We ran PBE0@PBE on willemite-II Si₃N₄ (I-43d) (+1.2% biaxial strain in the (111) plane) and found that its calculated smallest direct gap is 6.229 eV. Experimentally, unstrained Si3N4 (γ, spinel, Fd-3m) has a band gap of 5.05 eV.

We ran HSE06@PBE on YGa2N3 (P3m1) (on the lattice of InGa2N3) and found that its calculated smallest direct gap is 2.664 eV.

We ran GW (G₀W₀@PBE) on gamma-CuI and found that its calculated smallest direct gap is 1.722 eV. In the lab, it shows a band gap of 2.95 eV.

We ran GW (G₀W₀@LDA) on rock-salt BaS (Fm-3m) (at 0.5 GPa) and found that its calculated smallest direct gap is 3.754 eV. Experiment gives BaS (NaCl type, Fm-3m) at ambient pressure a smallest direct gap of 3.94 eV (single crystal, 2 K, direct gap at X point).

When orthorhombic ordered W₀.₅Mo₀.₅O₃ (Cmm2) (+3% uniaxial strain along [001]) is calculated with HSE06@PBE, the calculated smallest direct gap is 2.471 eV.

We ran GW (G₀W₀@PBE) on antifluorite K₂Se and found that its calculated smallest direct gap is 3.825 eV.

When cuprite Cu₂O (-1.5% uniaxial strain along [111]) is calculated with HSE, the calculated smallest direct gap is 2.060 eV. As measured, unstrained Cu2O (Pn-3m) has a band gap of 2.1 eV (298 K).

We ran GLLB-SC on monoclinic SnSi₃CGe₃ (Cm) and found that its calculated smallest direct gap is 0.468 eV.